Simulation summary

Formula  Symmetry  Case  Theory  Remark  Result  experimental value
GaAlAsSb  No. 160  -  PET-OMat-S+D3(BJ) (machine-learned potential)  -  B_0 59 GPa  -
Ga2CO  No. 156  -  SevenNet-l3i5 (machine-learned potential)  -  B_0 134 GPa  -
Sc2GeSiO7  No. 8  +1.6% biaxial strain parallel to (010)  rigid-ion Morse (force field)  -  cell volume per atom 12.3 A^3/atom  -
MgCd5O6  No. 156  -  DFT (PBE)  -  cell volume per atom 16.1 A^3/atom  -
IrCo2Al  No. 71  under uniaxial strain of -1% in the [100] direction  DFT (PBEsol)  -  calculated band-gap energy 0.00 eV  -
TiMoN2  No. 123  -  DFT-LDA  -  DOS within ~0.2 eV of E_F 0.603 states/eV per atom; average v_F 5.375 10⁵ m/s  -
trigonal Se  P3221  -3.6% biaxial strain in the (0001) plane, other dimensions held  r2SCAN+rVV10  -  E(ε) − E(0) 8.030 meV atom⁻¹; mean biaxial stress (tension positive) -1.495 GPa  -
AgIn2  I4/mmm  -  WC  -  DOS within ~0.2 eV of E_F 0.435 states/eV per atom; average v_F 11.46 10⁵ m/s  -
β-Si3N4  -  +0.5% biaxial strain parallel to (10-10)  PBE0@PBE  -  calculated E_g (direct) 6.634 eV  unstrained Si3N4 (cubic spinel, Fd-3m): band gap 4.8 eV (powder, soft X-ray absorption and emission spectroscopy)
La2FeCoSi2  P-4m2  -  DFT (PBE)  -  DOS within ~0.2 eV of E_F 0.525 states/eV per atom; isotropic shear modulus μ (Hill approximation) 39.78 GPa; modulus of elasticity (Hill average) 96.53 GPa; elastic modulus C11 163.8 GPa; elastic modulus C12 54.47 GPa; elastic modulus C13 31.70 GPa  -
MoSeS  No. 164  +1.6% biaxial strain parallel to (0001)  GFN1-xTB (tight binding)  doubtful: it relaxed to a cell whose proportions differ from the given one's by over 8%  cell volume per atom 19.5 A^3/atom  -
Ti3NiSi4  Pm  +2.25% biaxial strain in the (001) plane, other dimensions held  PET-MAD-S 1.6 (machine-learned potential)  -  E(ε) − E(0) 14.93 meV atom⁻¹; mean biaxial stress (tension positive) 7.091 GPa  -
CuBiO2  No. 99  external pressure of 8 GPa  DFT (PBE)  -  DOS within ~0.2 eV of E_F 0.165 states/eV per atom; average v_F 5.545 10⁵ m/s  -
Pb4Sb2O  No. 139  -  SevenNet-l3i5 (machine-learned potential)  without LO-TO splitting  ω_max(Γ) 185 cm^-1  -
PtNiSi2  No. 99  -  PET-OMat-S (machine-learned potential)  -  lowest optical-branch frequency at the BZ center (negative for an imaginary mode) 119.3 cm^-1  -
GeTeO4  No. 65  external pressure of 5 GPa  PET-MAD-S 1.6 (machine-learned potential)  -  cell volume per atom 11.6 A^3/atom  -